{"formula": "HgZnSe₂", "sg": "Cm", "xc": "SOGGA11", "remark": "without LO-TO splitting", "highest zone-center phonon frequency [cm⁻¹]": 192}
{"formula": "Ga₂ZnSTe₂Se", "sg": "P1", "case": "under biaxial strain of -1.6% in the (100) plane", "xc": "PBEsol", "remark": "doubtful", "static dielectric constant": 12}
{"formula": "BiY₆O₁₂", "sg": "R-3", "xc": "r²SCAN", "remark": "without LO-TO splitting", "highest zone-center phonon frequency [cm⁻¹]": 629}
{"formula": "orthorhombic ZnSiN₂", "case": "under biaxial strain of -1% in the (001) plane", "xc": "r²SCAN", "energy relative to the unstrained cell [meV/atom]": 3.149, "mean in-plane stress, positive in tension [GPa]": -4.991}
{"formula": "CuNb₄", "sg": "Fmmm", "xc": "r²SCAN", "lowest optical phonon at the zone centre (negative if imaginary) [cm⁻¹]": 71.37}
{"formula": "Ti3Mo", "sg": "P4/nmm", "xc": "r2SCAN+SOC", "remark": "doubtful", "density of states within about 0.2 eV of the Fermi level [states/eV per atom]": 1.726}
{"formula": "NiAs-type PtSn", "sg": "P63/mmc", "xc": "HSE06", "lowest optical phonon at the zone centre (negative if imaginary) [cm⁻¹]": 78.95}
{"formula": "ZnCo₂TiGe₂", "sg": "P-3m1", "xc": "MACE-MPA-0 (machine-learned potential)", "formation energy [eV per atom]": -0.3}
{"formula": "Cs2AuI", "sg": "Fm-3m", "xc": "ωB97X", "calculated smallest direct gap [eV]": 7.561}
{"formula": "Rb2PtSe2", "sg": "Immm", "xc": "RPA@r2SCAN", "formation energy [eV per atom]": -1.0}
{"formula": "Ga₃CuAs₂Se₂", "sg": "P-4m2", "xc": "SCAN0", "calculated band gap [eV]": 1.9}
{"formula": "Mo₂WC₃", "sg": "Cm", "xc": "BEEF-vdW", "calculated band gap [eV]": 0.0}
{"formula": "Mo₅Nb₂Ta", "sg": "I4/mmm", "case": "under biaxial strain of -1% in the (001) plane", "xc": "HSE06", "density of states within about 0.2 eV of the Fermi level [states/eV per atom]": 0.446, "energy relative to the unstrained cell [meV/atom]": 5.410, "mean in-plane stress, positive in tension [GPa]": -5.407}
{"formula": "AlGa₃PAs₃", "sg": "Pmm2", "xc": "PBEsol", "calculated band gap [eV]": 1.0}
{"formula": "Ga₃Ni₂Co", "sg": "P4/mmm", "case": "under 6 GPa pressure", "xc": "OFR2", "volume [Å³ per atom]": 11}
{"formula": "ZnTe", "sg": "P6₄22", "case": "under biaxial strain of -1.2% in the (11-20) plane", "xc": "LDA", "volume [Å³ per atom]": 24, "experiment": "unstrained ZnTe (F-43m): volume = 28.08 Å³/atom (diffraction)"}
{"formula": "Zn₃AuNi₂", "sg": "P4/mmm", "case": "with the lattice vectors of Ni₂AuCu₃", "xc": "r²SCAN", "mean distance to the nearest neighbour [Å]": 2.467, "mean distance from the Zn site to its first shell of neighbours [Å]": 2.636}
{"formula": "In₄GaP₄Bi", "sg": "Imm2", "xc": "r²SCAN", "lowest optical phonon at the zone centre (negative if imaginary) [cm⁻¹]": 22.66}
{"formula": "Ba₃P₂O₂Se₆", "sg": "P-3m1", "case": "under biaxial strain of -0.75% in the (0001) plane", "xc": "v2-sregTM", "calculated band gap [eV]": 1.2}
{"formula": "ZrHfPbCaO₆", "sg": "Cm", "xc": "r2SCAN+rVV10", "mean electron effective mass [electron masses]": 0.55}
{"formula": "NiSc₂As", "sg": "Amm2", "case": "under biaxial strain of -2% in the (001) plane", "xc": "PBEsol", "remark": "without LO-TO splitting", "highest zone-center phonon frequency [cm⁻¹]": 285}
{"formula": "In6AlSb7", "sg": "I-4m2", "xc": "r²SCAN", "formation energy [eV per atom]": -0.2}
{"formula": "SnMo₃", "sg": "P4/mmm", "case": "with the lattice vectors of Ta₃Sn", "xc": "AM05", "density of states within about 0.2 eV of the Fermi level [states/eV per atom]": 1.183, "mean Fermi velocity [10⁵ m/s]": 3.265}
{"formula": "TaTiCrRu", "sg": "P4mm", "xc": "r²SCAN", "volume [Å³ per atom]": 15}